DFT results

With PBE, we obtain for LuIrGe (lutetium iridium germanide) (Pnma, No. 62) a volume of 18.1 Å³ per atom. In the lab, it shows a volume of 17.65 Å³/atom (diffraction).

Calculations on La2Al3 (Cmcm) with r²SCAN yield a volume of 27.5 Å³ per atom.

Calculations on KMg(CO3)(HCO3)·H2O (P1, No. 1) with PBE0 yield a volume of 10.4 Å³ per atom.

With PBE, we obtain for Cs3AuTe (cesium gold telluride) (P4/nmm, No. 129) a volume of 53.6 Å³ per atom.

Calculations on Rb2WNF5 (I4mm, No. 107) with r²SCAN yield a volume of 19.2 Å³ per atom.

Calculations on SbAs3Se6 (Pm, No. 6) with r2SCAN+rVV10 yield a volume of 25.0 Å³ per atom.

With r²SCAN, we obtain for ThCm2O5 (R-3m, No. 166) a volume of 14.9 Å³ per atom.

With r2SCAN+U, we obtain for Cs4Fe3O6(O2)3 (P-1, No. 2) a volume of 19.9 Å³ per atom.

With r2SCANh, we obtain for CdS2O7 (P21/c, No. 14) a volume of 14.0 Å³ per atom.

Calculations on KCOF3 (Pnma, No. 62) with PBE0 yield a volume of 14.7 Å³ per atom.

With r²SCAN, we obtain for Zr2InH (zirconium indium hydride) (I4/mcm, No. 140) a volume of 17.7 Å³ per atom.

With r²SCAN, we obtain for CoSbS (P213, No. 198) a volume of 16.5 Å³ per atom. Experimentally, CoSbS (Pmn21) has a volume of 17.15 Å³/atom (diffraction).

Calculations on RbNdTe4 (rubidium neodymium telluride) (P4/nbm, No. 125) with r²SCAN yield a volume of 37.4 Å³ per atom. When it is measured, the volume is 36.10 Å³/atom (diffraction).

Calculations on Ni4CoO4(PO4) (I-4m2, No. 119) with r²SCAN yield a volume of 9.7 Å³ per atom.

Calculations on MoNiP2 (molybdenum nickel phosphide) (P63/mmc, No. 194) with r²SCAN yield a volume of 13.4 Å³ per atom.

Calculations on NaGdTiO4 (sodium gadolinium titanium oxide) (Ama2, No. 40) with r2SCAN+U yield a volume of 15.2 Å³ per atom.